DFT results

According to PBE, the (11-20) surface of HfTaN2 [P-6m2] (6.1 Å film) has a specific surface energy of 2.3 J/m². At the PBE level, Si at the Al position (SiAl) (site 2 of 4) in Al₂GaN₃ [No. 8] (1-in-8 replacement) shows a calculated max. energy gap near EF of 2.803 eV and a calculated electronic gap between occupied and empty levels of 0.000 eV. When Al2GaN3 (alloy, P63mc) is measured, the band gap is 4.87 eV (film, optical transmittance and reflectance). According to LDA, Ga at the Sn position (GaSn) (site 3 of 3) in PtSn₃Se₈ [No. 10] (1-in-6 replacement) (remark: doubtful: it includes the strain energy of another functional's geometry) has a ΔE_sub of -0.1 eV. At the r2SCAN level, a (111)-oriented surface of bcc indium (slab thickness = 20.4 Å) (remark: doubtful) shows a specific surface energy of 0.3 J/m². When In (I4/mmm) is measured, the mean surface energy is 0.63 J/m² (generally measured just below melting point). At the HSE06 level, a slab model of the (112̄0) surface of zinc selenide (t ≈ 8 Å, outermost Se atoms replaced with S) shows an ionisation energy of 6.7 eV. According to revTPSS, a sheet of Bi2Sb4Se6Te3 has an ionisation energy of 5.7 eV. According to MACE-MPA-0 (machine-learned potential), a (0001)-oriented surface of SnMn₃ [No. 194] (slab thickness = 8.5 Å) has a specific surface energy of 1.2 J/m². At the GFN1-xTB (tight binding) level, Al₄In₂As₃P₃ [No. 156] shows a mean atomic volume of 23 Å³ per atom. According to PBEsol, a (001)-oriented surface of PdSeS [No. 14] (slab thickness = 5.8 Å) has an electron affinity (EA) of 4.7 eV. According to PBE, the neutral B self-interstitial (Bᵢ) in AlB2-type yttrium diboride ((0001) biaxial strain ε = -1%, 36-atom cell, Y-rich limit) has a formation energy E_f of 3.1 eV. At the r2SCAN level, a (100)-oriented surface of Rh2O3(II)-type alumina (slab thickness = 10.6 Å) shows a calculated minimum direct energy gap of 4.671 eV. Experiment gives bulk Al2O3 (α, R-3c) a band gap of 8.8 eV (direct). At the PBEsol level, SnCd₂GeO₆ [No. 146] shows a formation energy per atom of -1.5 eV/atom. According to MACE-MPA-0 (machine-learned potential), an atomically thin sheet of SnHfS₃Se has an enthalpy of mixing from the two-dimensional end members Sn₂S₃Se and Hf₂S₃Se of the same structure type of 48.00 meV/atom. At the PBEsol level, CdMg₂C₃N₆ [No. 12] shows a longitudinal wave speed cL in a polycrystal of 6.403 km s⁻¹, a polycrystalline transverse sound velocity of 2.875 km s⁻¹ and a ΘD (elastic) of 427.1 K. At the r2SCAN level, a neutral Cl vacancy (VCl) in lithium oxychloride [No. 221] (40-atom supercell, referenced to the pure elements) shows a formation energy E_f of 4.8 eV. At the PBEsol level, Sn at the Ga position (SnGa) (site 4 of 4) in AlGa₄P₅ [No. 160] (Sn doping level: 25%) shows a calculated electronic gap between occupied and empty levels of 0.000 eV. According to revTPSS, V₂CP MAX phase has a DOS within ~0.4 eV of EF of 0.443 states/eV per atom. According to r2SCAN, a (112̄0)-oriented surface of Ge₇C [No. 156] (slab thickness = 3.8 Å) has an electron affinity (EA) of 4.4 eV. At the PET-OMAD-S (machine-learned potential) level, a (110)-oriented surface of Cd₂SSe [No. 123] (slab thickness = 8.3 Å) shows a specific surface energy of 0.3 J/m². At the PBE level, Te at the Br position (TeBr) in indium(I) bromide [No. 63] (1-in-12 replacement) shows a ΔE_sub of 1.7 eV. According to LDA, AgCu7O4 [P2/m] has a calculated max. energy gap near EF of 0.516 eV and a calculated electronic gap between occupied and empty levels of 0.516 eV. At the PBE level, a (110)-oriented surface of ZnNiMn₂ [No. 123] (slab thickness = 4.1 Å) shows a magnetic moment per atom of 2.1 Bohr magnetons per atom. At the r²SCAN+D4 level, a neutral Mg vacancy (site 1 of 2) in Mg3Zn2O5 [R-3m] (40-atom cell) shows a maximum atom-resolved spin moment of 0.245 μ_B. According to PBE, a neutral Ir-on-Ti antisite defect (IrTi) in A15 IrTi₃ [No. 223] (32-site supercell) has a DOS within ~0.4 eV of EF of 1.216 states/eV per atom.